We ran PBEsol on RbScC2S6 in R-3 and found that its single-crystal elastic constant C33 is 31.75 GPa, its single-crystal elastic constant C44 is 6.22 GPa, its frequency of the highest optical mode at Γ in the computed cell is 897.1 cm^-1, its Poisson's ratio from the Hill-averaged bulk and shear moduli is 0.335, its polycrystalline longitudinal elastic wave velocity v_l is 4.022 km/s and its transverse elastic wave velocity in the polycrystal is 2.005 km/s.
When ordered SrSe0.25S0.75 in Pm-3m is calculated with PBEsol, the polycrystalline longitudinal elastic wave velocity v_l is 4.894 km/s, the transverse elastic wave velocity in the polycrystal is 2.887 km/s and the Debye characteristic temperature from elastic data is 315.5 K.
We ran HSE06 on Sc2MoAl5 in I4mm (in the Sc2MoGa5 lattice) and found that its calculated energy band gap is 0.00 eV.
In the lab, unstrained Sr2GeSe4 (Ama2) shows a band gap of 2.0 eV (optical). We ran r²SCANh on Sr2GeSe4 in Ama2 (-1.5% biaxial strain in the (001) plane) and found that its calculated minimum direct energy gap is 2.661 eV.
We ran r2SCAN on TaAu in P4/nmm (superlattice with 4/4 periodicity) and found that its DOS within ~0.4 eV of E_F is 0.543 states/eV per atom.
When AuPS2 in Pm is calculated with r²SCAN+D3(BJ), the calculated energy band gap is 0.84 eV.
When WO3 in P-421m (-1.5% equibiaxial strain in (100)) is calculated with PET-OMat-S (machine-learned potential) (remark: doubtful), the strain energy per atom is 7.372 meV/atom and the average in-plane normal stress (+ tensile, − compressive) is -5.585 GPa.
We ran GFN1-xTB (tight binding) on ordered InAs0.8Sb0.2 in Imm2 (remark: without LO-TO splitting) and found that its highest Γ-point phonon frequency is 231 cm^-1.
When CaYSi2 in Amm2 is calculated with PBEsol, the mean atomic volume is 21.8 Å³/atom.
When Na3VH6 in R-3 is calculated with revTPSS (remark: doubtful: it includes the strain energy of another functional's geometry), the ΔH_f is -0.11 eV per atom.
We ran r²SCAN+rVV10 on ordered BiGaS0.5Te2.5 in R3m (remark: without LO-TO splitting) and found that its highest Γ-point phonon frequency is 230 cm^-1.
When RbLiSe in P-6m2 is calculated with PET-OMat-S+D3(BJ) (machine-learned potential), the ΔH_f is -1.18 eV per atom.